Computed values

Q: What does LDA give for a sheet of Hf2TiS3Se3 (Cm) (1 layer)?
A: The ionization energy is 5.84 eV.

Q: What does LDA give for the (100) surface of In2AlAs3 (I-4m2) (6.3 Å film)?
A: The ionization energy is 5.21 eV.

Q: What does PBE+D3(BJ) give for a sheet of 4H-GaSe (2 layers thick)?
A: The ionization energy is 5.48 eV.
Measurements on GaSe (P-6m2) find an ionisation energy of 5.4 eV (ultraviolet photoemission in ultrahigh vacuum).

Q: What does PBE give for the (100) surface of strontium zirconium titanium oxide Sr2ZrTiO6 (#87) (thickness t = 8.5 Å)?
A: The ionization energy is 5.95 eV.

Task: estimate the PBE+D3(BJ) result for the (010) surface of Mg5ZnO6 (Cmmm) (12.7 Å film).
Answer: ionization energy 4.21 eV

Task: estimate the PBE result for the (001) surface of LiF (Fm-3m) (10.0 Å film).
Answer: ionization energy 7.47 eV
Measurements on LiF (Fm-3m) find an ionisation energy of 12 eV (approximate value, top of F 2p valence band).

Q: What does AM05 give for a (010) film of yttrium scandium indium nitride Y3Sc2InN6 (thickness ≈ 7 Å, indexed as {110} in the underlying tetragonal cell)?
A: The ionization energy is 3.00 eV.

Task: estimate the PBE+D3(BJ) result for a sheet of Ga2TeSe (R3m) (2 layers) (remark: doubtful).
Answer: ionization energy 4.81 eV

Task: estimate the PBE+D3 result for zinc-blende ZnSe(110) (thickness t = 8.0 Å).
Answer: ionization energy 5.86 eV
Experimentally, the (110) surface of ZnSe (F-43m) has an ionisation energy of 6.82 eV ((110) face).

Task: estimate the PBEsol result for the (010) surface of titanium tin oxide TiSnO4 (#65) (thickness t = 10.0 Å).
Answer: ionization energy 7.18 eV

Task: estimate the HSE06 result for ordered Zr0.5Ti0.5O2(010) (#18) (thickness t = 10.3 Å).
Answer: ionization energy 7.73 eV

Q: What does PBE+D3 give for a sheet of Sn3S2Se4 (remark: doubtful)?
A: The ionization energy is 6.20 eV.

Q: What does revPBE give for the (11-20) surface of CaGaGeH (P3m1) (6.2 Å film)?
A: The ionization energy is 3.97 eV.

Q: What does PBE give for rhombohedral Bi(11-20) (thickness t = 6.9 Å)?
A: The ionization energy is 4.45 eV.

Task: estimate the LDA result for Cd2ZnS2Se(11-20) (#156) (thickness t = 8.3 Å).
Answer: ionization energy 5.99 eV

Task: estimate the PBE result for the (001) surface of MgTe (Fm-3m) (9.0 Å film).
Answer: ionization energy 5.04 eV